We ran DFT-LDA on a nanosheet of SnMo3Te8 (isotropic in-plane strain of +1.2%) (remark: doubtful) and found that its work function is 4.79 eV.

When theta-Al2O3 ((001) plane strained biaxially by +0.5%) is calculated with PW91, the calculated minimum direct band gap is 4.557 eV. When unstrained Al2O3 (sapphire, R-3c) is measured, the band gap is 9.0 eV.

When Zn6SSe2Te3 (P3m1) is calculated with PET-OMat-S (machine-learned potential), the formation energy per atom is -0.57 eV/atom.

We ran GGA-PBE on Zn2CdMgTe4 (P3m1) and found that its mass per unit volume is 4.976 g/cc, its average distance from each atom to its closest neighbor is 2.736 Å, its a-axis length is 4.492 Å, its cell parameter along the c axis is 14.86 Å and its ⟨d⟩ from the Te site to its 4 NNs is 2.764 Å.

When SbB3N2P2 (Pm) (under 20 GPa) is calculated with SevenNet-l3i5 (machine-learned potential), the cell volume per atom is 10.2 Å³ per atom.

We ran GW (G0W0 from PBE) on GeSiO4 (Cmmm) (+1.5% uniaxial strain along [100]) and found that its calculated band gap Eg is 4.95 eV.

When W6C5 (C2/m) is calculated with PET-OMat-S (machine-learned potential), the lowest zone-centre optic mode frequency (negative when imaginary) is 96.21 cm⁻¹.

When Mo3Ag (Cmmm) is calculated with SevenNet-l3i5 (machine-learned potential), the cell volume per atom is 16.3 Å³ per atom.

We ran GLLB-SC on a nanosheet of MoWS4 (isotropic in-plane strain of +1%) and found that its hole effective mass mh* harmonically averaged over directions is 1.858 m0.

We ran r2SCAN+rVV10 on GeBiSbTe4 (R-3m) (under 4 GPa) and found that its ΔV/V0 is -8.374 %.

When SnCdSi2O7 (C2) ((001) plane strained biaxially by +1.5%) is calculated with r2SCAN+rVV10, the calculated minimum direct band gap is 3.181 eV.

We ran GGA-PBEsol on Al4P2NSb (Pmm2) and found that its cell volume per atom is 18.7 Å³ per atom.

We ran PET-OMat-S (machine-learned potential) on MgCdTe2 (P3m1) and found that its cell volume per atom is 35.4 Å³ per atom.

When NiCo2Cu (Pmm2) (+3.38% shear deformation between [100] and [001]) is calculated with GGA-PBE, the magnetic moment is 1.02 Bohr magnetons per atom.

When ScCuS2 (P3m1) is calculated with GGA-PBE, the cell volume per atom is 18.4 Å³ per atom. When ScCuS2 (P3m1) is measured, the volume is 18.40 Å³/atom (diffraction).

When Cu6FeGeS8 (F-43m) (-2.4% biaxial strain in the (001) plane) is calculated with r²SCAN, the calculated band gap Eg is 0.00 eV.

When NbKO3 (Pm-3m) (-2.25% biaxial strain in (110), no Poisson relaxation) is calculated with GGA-PBE, the lowest zone-centre optic mode frequency (negative when imaginary) is -187.2 cm⁻¹.

When SnPbO2 (P4/nmm) ((001) plane strained biaxially by -1.6%) is calculated with PET-OMAD-S+D3(BJ) (machine-learned potential), the cell volume per atom is 17.1 Å³ per atom.

When GeO (Pbcm) is calculated with HSE06@PBE, the calculated band gap Eg is 3.17 eV.

We ran RPBE on Ga2Sc2YN5 (R-3m) and found that its electron effective mass is 0.41 m0.

When SnCdCe2O6 (R3) is calculated with GGA-PBEsol, the mass per unit volume is 6.763 g/cc, the average distance from each atom to its closest neighbor is 2.252 Å, the a-axis length is 5.946 Å, the cell parameter along the c axis is 14.61 Å and the ⟨d⟩ from the Cd site to its 6 NNs is 2.379 Å.

When MnCo2 (P-3m1) is calculated with GGA-PBE (remark: without LO-TO splitting), the highest phonon wavenumber at q = 0 (without LO–TO splitting) is 304 cm⁻¹.

We ran GGA-PBEsol on GaN and found that its Hill shear modulus is 108.2 GPa, its polycrystalline Young's modulus (Hill) is 272.6 GPa, its C11 is 346.2 GPa, its C12 is 127.4 GPa and its C13 is 91.78 GPa. In the lab, it shows a shear modulus of 120 GPa (isotropic average), a Young's modulus of 308 GPa (single crystal), a C11 of 390 GPa (wurtzite), a C12 of 145 GPa (wurtzite, single crystal, bulk) and a C13 of 106 GPa (wurtzite, single crystal, bulk).

We ran GGA-PBE on Cr2GdKO6 (P4/mmm) ((001) plane strained biaxially by -1.5%) and found that its a-axis length is 3.808 Å, its cell parameter along the c axis is 7.548 Å, its mass per unit volume is 6.014 g/cc, its average distance from each atom to its closest neighbor is 2.037 Å, its shortest bond length from Cr to its first coordination sphere is 1.839 Å and its longest Cr–neighbour distance in the first coordination sphere is 1.935 Å.

We ran GGA-PBEsol on AlRu2W (Fm-3m) and found that its cell volume per atom is 14.0 Å³ per atom.

We ran PW91 on NaAuO2 (P-1) (on the lattice of NaMnO2) and found that its electron effective mass is 0.67 m0.

We ran GGA-PBE on CsCl-type LaMg (-3% biaxial strain in (001), no Poisson relaxation) (remark: doubtful) and found that its energy relative to the unstrained structure is 13.90 meV per atom.

When Hg4Gd3Ge (I4/mcm) is calculated with PBE+U, the maximum site-projected spin moment is 7.000 μ_B.

We ran r²SCAN on defect chalcopyrite In2CdSe4 and found that its cell volume per atom is 29.4 Å³ per atom.

We ran GGA-PBE on MgCd7Se3Te5 (Cm) and found that its shortest bond length from Mg to its first coordination sphere is 2.666 Å and its longest Mg–neighbour distance in the first coordination sphere is 2.857 Å.

We ran GGA-PBE on NaAs (P4/mmm) and found that its cell volume per atom is 20.6 Å³ per atom.

When Ru2Mo (Fd-3m) is calculated with GGA-PBEsol, the D(E) averaged from about 0.2 eV below to about 0.2 eV above EF is 1.399 states/eV per atom.